First-principles data

Compound, Symmetry, System, Method, Remark, Mean atomic volume [Å³ per atom], measured
beta-O, R-3m, -2% biaxial strain in the (0001) plane, rVV10, doubtful: two programs disagree under rVV10, 17.1, -
Na2AgP, Cmcm, -, revPBE0, -, 22.3, -
Mg2Ge2P3As, Pm, -2% uniaxial strain along [001], r2SCAN0, -, 22.3, -
Al3B4N6As, R3m, -0.8% biaxial strain in the (0001) plane, MS-PBEl, -, 8.9, -
Nb3Cu2Al4, C2/m, -, r2SCAN, -, 15.3, -
Cr3S4, R-3, -, PBEsol, -, 15.5, Cr3S4 (C2/m): volume = 15.71 Å³/atom (diffraction)
D019 MoCo3, P63/mmc, +0.5% biaxial strain in the (0001) plane, PET-OMat-S (machine-learned potential), -, 11.5, unstrained MoCo3 (P63/mmc): volume = 11.69 Å³/atom (diffraction)
TaWMo2Co12, P-6m2, -1% biaxial strain in the (0001) plane, EAM (force field), -, 12.0, -
Zr3TaSi2, P-3m1, -, PBEsol, -, 17.8, -
C6H6BFO2, P21/c, -, HSE06+D3, -, 9.6, "volume = 10.13 Å³/atom (294 K, diffraction)"
D019 Ni3In, -, -0.8% uniaxial strain along [0001], PBEsol, -, 12.5, -
C10H4N4S4, P21/c, at 2 GPa, r2SCAN+D3(BJ), -, 11.5, "C10H4N4S4 (P21/c) at ambient pressure: volume = 13.06 Å³/atom (291 K, diffraction)"
Ba6Mo3O14, P3, -, SevenNet-l3i5 (machine-learned potential), -, 19.1, -
tetragonal CHN, I4mm, at 2 GPa, HSE06+D3, -, 11.4, -
Hf2NiAl3, R-3m, -, MACE-MPA-0 (machine-learned potential), -, 16.4, -
C4H9PO4Te, Pc, -, rVV10, -, 11.9, -